r2SCAN meta-GGA run on rhombohedral Zn2Ni3SbO8 (space group #166) finished: maximum on-site magnetic moment = 1.41 μ_B, saturation magnetic polarisation Js = 0.00 T, absolute spin polarisation at the Fermi level = 0.00 %, energy of the lowest non-ferromagnetic order relative to the ferromagnetic state = -8 meV per magnetic atom
r2SCAN+rVV10 run on triclinic IrSb16Si15Te48 (space group #1) (remark: the magnetic order is undecided) finished: maximum on-site magnetic moment = 0.15 μ_B, saturation magnetic polarisation Js = 0.00 T, energy of the lowest non-ferromagnetic order relative to the ferromagnetic state = -3 meV per magnetic atom
r2SCAN meta-GGA run on hexagonal TiNbN2 (space group #194) (remark: the magnetic order is undecided) finished: maximum on-site magnetic moment = 0.11 μ_B, saturation magnetic polarisation Js = 0.05 T, absolute spin polarisation at the Fermi level = 2 %, energy of the lowest non-ferromagnetic order relative to the ferromagnetic state = 0.8 meV per magnetic atom
r2SCAN+U run on monoclinic SrV3O8 (space group #12) (remark: the magnetic order is undecided) finished: maximum on-site magnetic moment = 0.77 μ_B, saturation magnetic polarisation Js = 0.07 T, energy of the lowest non-ferromagnetic order relative to the ferromagnetic state = 0.0 meV per magnetic atom
r2SCAN meta-GGA run on tephroite (Mn2SiO4) finished: maximum on-site magnetic moment = 4.21 μ_B, saturation magnetic polarisation Js = 0.00 T, energy of the lowest non-ferromagnetic order relative to the ferromagnetic state = -38 meV per magnetic atom; vs lab value: ordered moment 5 μB (orthorhombic, for Mn, 4.2 K)
r2SCAN+U+rVV10 run on orthorhombic Ti2VO4 (space group #43) finished: maximum on-site magnetic moment = 1.99 μ_B, saturation magnetic polarisation Js = 0.16 T
r2SCAN meta-GGA run on cubic GdNi4In (space group #216) (remark: the magnetic order is undecided) finished: maximum on-site magnetic moment = 7.05 μ_B, saturation magnetic polarisation Js = 0.91 T, absolute spin polarisation at the Fermi level = 26 %, energy of the lowest non-ferromagnetic order relative to the ferromagnetic state = 4 meV per magnetic atom; vs lab value: saturation moment per atom 1.15 μB (powder, 2 K, SQUID magnetometry)
r2SCAN meta-GGA run on monoclinic Cs3Au (space group #12) finished: maximum on-site magnetic moment = 0.02 μ_B, saturation magnetic polarisation Js = 0.00 T, absolute spin polarisation at the Fermi level = 0.00 %
r2SCAN+rVV10 run on monoclinic Ni3Cu4Zn (space group #12) (remark: the magnetic order is undecided) finished: maximum on-site magnetic moment = 0.22 μ_B, saturation magnetic polarisation Js = 0.07 T, absolute spin polarisation at the Fermi level = 19 %, energy of the lowest non-ferromagnetic order relative to the ferromagnetic state = -1 meV per magnetic atom
r2SCAN meta-GGA run on tetragonal Re3Fe (space group #139) finished: maximum on-site magnetic moment = 2.41 μ_B, saturation magnetic polarisation Js = 0.00 T, absolute spin polarisation at the Fermi level = 0.00 %, energy of the lowest non-ferromagnetic order relative to the ferromagnetic state = -29 meV per magnetic atom
r2SCAN meta-GGA run on Mn2Ru3Ga4 (space group P-3m1) finished: maximum on-site magnetic moment = 3.60 μ_B, saturation magnetic polarisation Js = 0.00 T, absolute spin polarisation at the Fermi level = 0.00 %, energy of the lowest non-ferromagnetic order relative to the ferromagnetic state = -142 meV per magnetic atom
r2SCAN meta-GGA run on rhombohedral Y2Co17 finished: maximum on-site magnetic moment = 1.96 μ_B, saturation magnetic polarisation Js = 1.40 T, absolute spin polarisation at the Fermi level = 65 %, energy of the lowest non-ferromagnetic order relative to the ferromagnetic state = 100 meV per magnetic atom; vs lab value: saturation magnetisation 1.26 T (Th2Zn17 type)
r2SCAN meta-GGA run on Lu3Pd (space group Pnma) finished: maximum on-site magnetic moment = 0.05 μ_B, saturation magnetic polarisation Js = 0.06 T, absolute spin polarisation at the Fermi level = 3 %, energy of the lowest non-ferromagnetic order relative to the ferromagnetic state = 5 meV per magnetic atom
r2SCANh run on monoclinic VAl35As18P18 (space group #6) (remark: the magnetic order is undecided) finished: maximum on-site magnetic moment = 1.81 μ_B, saturation magnetic polarisation Js = 0.01 T
r2SCAN0 run on Sr7CrSn8F48 (space group I4/mmm) (remark: the magnetic order is undecided) finished: maximum on-site magnetic moment = 3.27 μ_B, saturation magnetic polarisation Js = 0.04 T
r2SCAN meta-GGA run on hexagonal TbFe4B (space group #191) (remark: 4f moments left out) finished: maximum on-site magnetic moment = 2.79 μ_B, saturation magnetic polarisation Js = 1.24 T, absolute spin polarisation at the Fermi level = 11 %, energy of the lowest non-ferromagnetic order relative to the ferromagnetic state = 25 meV per magnetic atom
r2SCAN meta-GGA run on L11 NiCu (remark: the magnetic order is undecided) finished: maximum on-site magnetic moment = 0.46 μ_B, saturation magnetic polarisation Js = 0.00 T, absolute spin polarisation at the Fermi level = 0.00 %, energy of the lowest non-ferromagnetic order relative to the ferromagnetic state = -3 meV per magnetic atom
r2SCAN meta-GGA run on trigonal LiCePd2As2 (space group #164) finished: maximum on-site magnetic moment = 0.87 μ_B, saturation magnetic polarisation Js = 0.00 T, absolute spin polarisation at the Fermi level = 0.00 %, energy of the lowest non-ferromagnetic order relative to the ferromagnetic state = -7 meV per magnetic atom
r2SCAN+rVV10 run on orthorhombic CoC2N4H2 (space group #58) (remark: the magnetic order is undecided) finished: maximum on-site magnetic moment = 2.53 μ_B, saturation magnetic polarisation Js = 0.39 T, energy of the lowest non-ferromagnetic order relative to the ferromagnetic state = 3 meV per magnetic atom
r2SCAN meta-GGA run on La9Ni5O19 (space group Fmm2) (remark: the magnetic order is undecided) finished: maximum on-site magnetic moment = 1.52 μ_B, saturation magnetic polarisation Js = 0.02 T, energy of the lowest non-ferromagnetic order relative to the ferromagnetic state = -48 meV per magnetic atom
r2SCAN meta-GGA run on monoclinic PrNi3Sb2 (space group #12) (remark: 4f moments left out; the magnetic order is undecided) finished: maximum on-site magnetic moment = 0.19 μ_B, saturation magnetic polarisation Js = 0.02 T, absolute spin polarisation at the Fermi level = 19 %, energy of the lowest non-ferromagnetic order relative to the ferromagnetic state = -1 meV per magnetic atom
r2SCAN meta-GGA run on tetragonal Mn2FeZnN (space group #123) finished: maximum on-site magnetic moment = 3.04 μ_B, saturation magnetic polarisation Js = 0.00 T, absolute spin polarisation at the Fermi level = 0.00 %, energy of the lowest non-ferromagnetic order relative to the ferromagnetic state = -15 meV per magnetic atom
r2SCAN+rVV10 run on MnRh2Se4 (space group C2/m) finished: maximum on-site magnetic moment = 4.17 μ_B, saturation magnetic polarisation Js = 0.00 T, energy of the lowest non-ferromagnetic order relative to the ferromagnetic state = -42 meV per magnetic atom
r2SCAN+U run on Sr16Cu7WO28 (space group P1) (remark: the magnetic order is undecided) finished: maximum on-site magnetic moment = 0.62 μ_B, saturation magnetic polarisation Js = 0.02 T, energy of the lowest non-ferromagnetic order relative to the ferromagnetic state = -7 meV per magnetic atom